Computed values

Compound	Symmetry	Case	Functional	Remark	Result	measured
Ba2Bi3	Immm	-	G0W0@r2SCAN	-	G0W0 band narrowing at the Fermi level (r2SCAN starting point) -4 %; occupied bandwidth from G₀W₀ on top of r²SCAN 4.09 eV; Z(EF) from r2SCAN-based G0W0 0.70	-
Rb4PbP2Se8	Ibam	(100) surface	r2SCAN+rVV10	-	surface energy σ 0.3 J m-2	-
Sc5SiSe5	Cm	spin-orbit: if heavy	linear response in r2SCAN	-	λe-ph 0.18	-
BiSbTe3	R3m	-	derived from perturbation theory for the dielectric response (r2SCAN)	-	greatest of the three principal refractive indices 5.81; mean Born dynamical charge on Sb 6.66 e	-
CePtZn	Pnma	-	r2SCAN	-	formation energy per atom -0.9 eV/atom	-
BaC2	C2/c	-	Meep, on r2SCAN with the gap of HSE06	-	wire grid polarizer contrast ratio at 248 nm 6.3 dB; transmission of the wire grid at 248 nm 78 %	-
Sc5Pt2	Ibam	-	r2SCAN	-	formation energy per atom -0.9 eV/atom	-
Ti2Ni3P3	Pnma	-	r2SCAN	-	volume per atom 13 A^3/atom	-
sodium orthothioborate	C2/c	-	r2SCAN	-	crystal density 2.04 g cm⁻³; ΔE vs. competing phases -64 meV atom⁻¹; cohesive energy 3.74 eV/atom	-
Sr2ZnGe2O7 melilite	-	-	r2SCAN+rVV10	-	volume per atom 15 A^3/atom	volume = 14.75 Å³/atom (diffraction)
Ag2SiS3	P21/c	-	strained cells' stresses (r2SCAN+rVV10)	-	longitudinal elastic constant cl (input to AMSET) 67 GPa	-
CaLaFeTaO6	Pc	-	r2SCAN+U	-	magnetic moment 0.0 μ_B/atom	-
CaMgSn2As4	I-4	-	r2SCAN+rVV10	-	shear modulus 14 GPa; Young's modulus E 37 GPa	-
bismuth selenide	Pnma	-	Boltzmann equation in r2SCAN+rVV10	-	Wigner coherence term as a fraction of the total lattice thermal conductivity at room temperature (r2SCAN, Boltzmann transport) 18.08 %; average phonon linewidth-to-frequency ratio at room temperature from the Boltzmann transport equation with r2SCAN 3.75 %; Tr(κL)/3 at room temperature from DFT (r2SCAN) and the Boltzmann transport equation 0.91 W m-1 K-1	Bi2Se3 (R-3m): thermal conductivity = 0.024 W/(cm K) (298 K, lattice part)
ZrTe4	P21/m	-	HSE06	-	calculated smallest direct band-gap energy Eg,dir 0.63 eV	-
chalcopyrite silver aluminum telluride	-	temperature: 600, bands: hse06, carriers: electrons, doping: 19	r2SCAN's bands fitted to HSE06's (with spin-orbit coupling)	-	HSE06+SOC band gap of the bands used 1.91 eV	-
Al2Ge2O7	C2/c	-	HSE06 with spin-orbit coupling where it matters, over all directions	-	electron band mass 0.41 m₀	-
(01-18)-oriented CdGaSbTe surface	R3m	-	r2SCAN	-	surface energy σ 0.4 J m-2	-
Sr2RhGa	R3m	-	isotropic Eliashberg theory in r2SCAN	-	superconducting critical temperature Tc from the isotropic Eliashberg equations 0.0 K	-
CaPd2Au3	Cmmm	-	r2SCAN, with independent particles	-	extinction coefficient κ of the film at a wavelength of 193 nm 1.55; n (film, λ = 193 nm) 1.32	-
B2 TiAl	Pm-3m	(211) surface	r2SCAN	perhaps lowered by a distortion	surface energy σ 1.7 J m-2	-
SbS	P-3m1	-	HSE06	-	calculated band gap 0.0 eV	-
Ca5Bi2Sb2	Cmce	-	r2SCAN+rVV10	-	degree of current spin polarization (negative when minority-spin dominated) 0.00 %; Fermi velocity (RMS average) 1.99 10⁵ m/s; lowest Drude plasma frequency in any crystal direction 0.38 eV; ρ × λ 146.6 10⁻¹⁶ Ω m²; ρλ along the best axis 97.6 10⁻¹⁶ Ω m²; resistivity–mean free path product along the least favorable axis 643.6 10⁻¹⁶ Ω m²	-
LaRhGa4	Pmma	spin-orbit: if heavy	linear response in r2SCAN	-	λe-ph 0.44	-